Task: estimate the DFT-PBEsol result for ordered Ba2As0.5P0.5 in P4/mmm, tetragonal.
Answer: formation energy -0.89 eV/atom

Task: estimate the DFT-PBEsol result for Mn5SSe3Te in R3m, rhombohedral (remark: not the ground state).
Answer: density of states within about 0.2 eV of the Fermi level 0.573 states/eV per atom, spin polarisation near the Fermi level -43.55 % and largest spin moment on one atom 4.323 μB

Task: estimate the DFT-PBEsol result for Co2Ge2STe3 in R3m, rhombohedral.
Answer: density of states within about 0.2 eV of the Fermi level 0.507 states/eV per atom

In the lab, S (R-3) at ambient pressure shows a highest zone-centre phonon of 471 cm⁻¹ (183 K, Raman).
Task: estimate the DFT (LDA) result for cyclohexasulfur (S) (2 GPa) (remark: without LO-TO splitting).
Answer: highest zone-center phonon 438 cm-1

Q: What does DFT-PBEsol give for TaNi3 in Fmmm, orthorhombic?
A: The bulk modulus is 245 GPa.

Q: What does PET-OMAD-S (machine-learned potential) give for BaB2C2 in I4/mcm?
A: The bulk modulus is 126 GPa.

Task: estimate the GFN1-xTB (tight binding) result for Al6PAs5 in C222, orthorhombic.
Answer: lowest optical phonon at the zone centre (negative if imaginary) 60.97 cm⁻¹

Q: What does RPA@r2SCAN give for ScSeCl in F-43m?
A: The formation energy is -1.80 eV/atom.

Task: estimate the DFT-r2SCAN result for CaFe2Al3 in P4/mmm, tetragonal.
Answer: density of states within about 0.2 eV of the Fermi level 0.510 states/eV per atom, spin polarisation near the Fermi level -31.71 % and largest spin moment on one atom 2.410 μB

Q: What does optB88-vdW give for TaAl4 in R-3m, rhombohedral?
A: The density of states within about 0.2 eV of the Fermi level is 0.472 states/eV per atom.

Q: What does DFT-PBEsol give for AlPbP in R3m, rhombohedral?
A: The calculated band gap is 0.00 eV.

Q: What does AM05 give for YSeCl in F-43m?
A: The median energy of the optical transitions is 5.288 eV.

Q: What does rVV10 give for GeInSbSe in P3m1, trigonal?
A: The shear modulus (Hill average) is 16.74 GPa, the Young's modulus (Hill average) is 42.73 GPa, the elastic constant C11 is 71.07 GPa, the elastic constant C12 is 21.62 GPa, the elastic constant C13 is 21.44 GPa and the elastic constant C33 is 33.84 GPa.

Q: What does DFT-PBEsol give for CaLaAu4 in Imm2?
A: The elastic Debye temperature is 141.5 K.

Q: What does DFT-r2SCAN give for WRu5N3 in P3m1?
A: The formation energy is 0.38 eV/atom.

Task: estimate the r2SCAN+rVV10 result for 2H-WSe2 (under +4.5% shear between [11-20] and [0001]).
Answer: energy relative to the unstrained cell 1.993 meV/atom and shear stress 0.645 GPa

Q: What does DFT-HSE06 give for MgScCu2 in Fm-3m, cubic?
A: The calculated band gap is 0.00 eV.

Task: estimate the DFT-PBEsol result for Cu3Zn2Al in Cmmm, orthorhombic.
Answer: density of states within about 0.2 eV of the Fermi level 0.202 states/eV per atom

Q: What does r2SCAN+D3(BJ) give for HfZrTiS2Se4 in Cm, monoclinic?
A: The highest zone-centre vibration of the computed cell is 320.4 cm⁻¹.

Q: What does DFT-PBEsol give for TaMoSi in Cmcm?
A: The lowest optical phonon at the zone centre (negative if imaginary) is 102.3 cm⁻¹.

Task: estimate the DFT-HSE06 result for Na2ScSbS4 in P2/m, monoclinic.
Answer: calculated band gap 2.17 eV

Q: What does DFT-HSE06 give for Ba2ScZrO6 in Fm-3m (remark: doubtful: it includes the strain energy of another functional's geometry)?
A: The formation energy is -3.08 eV/atom.

Task: estimate the HSEsol result for MgZn3S2Se2 in P3m1, trigonal.
Answer: calculated smallest direct gap 2.614 eV

Task: estimate the DFT (LDA) result for BaMg2O3 in Immm (-2.25% biaxial strain in the (010) plane).
Answer: calculated smallest direct gap 3.370 eV